With GGA-PBE, we obtain for Sr2SnTiO6 (I4/m) an atomic volume of 12.9 A^3/atom.
Calculations on Hf2CO2 (I-4m2) (under an applied pressure of 3 GPa) with DFT-LDA yield an atomic volume of 13.2 A^3/atom.
Calculations on HfZrGe2O8 (P2) (-1% biaxial strain in the (100) plane) with PET-MAD-S 1.6 (machine-learned potential) yield an atomic volume of 12.1 A^3/atom.
Calculations on ScSi2NbO8 (I-4m2) (under biaxial strain of -2.4% in the (110) plane) with MACE-MPA-0 (machine-learned potential) yield an atomic volume of 10.6 A^3/atom.
Calculations on In3PSb2 (I-4m2) (under biaxial strain of +1.5% in the (001) plane) with PBE+D3(BJ) yield an atomic volume of 32.4 A^3/atom.
Calculations on Na2PF (P3) (+0.75% [0001] uniaxial strain) with GGA-PBEsol yield an atomic volume of 18.7 A^3/atom.
With GFN1-xTB (tight binding), we obtain for Ga6PAs5 (P3m1) an atomic volume of 23.7 A^3/atom.
With PET-OMat-S (machine-learned potential), we obtain for Ag4VO4 (I-4) (under biaxial strain of +0.5% in the (100) plane) an atomic volume of 15.4 A^3/atom.
Calculations on Fe9NiSn2 (Cmmm) with MACE-MPA-0 (machine-learned potential) yield an atomic volume of 13.2 A^3/atom.
Calculations on BaSr2Ti3O9 (Cmmm) with GGA-PBE yield an atomic volume of 12.5 A^3/atom.
With rev-vdW-DF2, we obtain for CdPbSe2 (P4mm) (under an applied pressure of 1 GPa) an atomic volume of 26.6 A^3/atom.
Calculations on aluminum nitride (under biaxial strain of -1% in the (0001) plane) with DFT-LDA yield an atomic volume of 10.1 A^3/atom. As measured, unstrained AlN (P63mc) has a volume of 10.43 Å³/atom (diffraction).
Calculations on Hf4ZrNbN6 (P3m1) with r2SCAN meta-GGA yield an atomic volume of 11.5 A^3/atom.
Calculations on Mg3Zn3Al4N8 (C2) (+1.5% uniaxial strain along [010]) with MACE-MPA-0 (machine-learned potential) yield an atomic volume of 11.5 A^3/atom.
With r2SCAN meta-GGA, we obtain for ilmenite-type zinc metagermanate an atomic volume of 9.9 A^3/atom.
With DFT-LDA, we obtain for B3NPAs (P3m1) an atomic volume of 10.2 A^3/atom.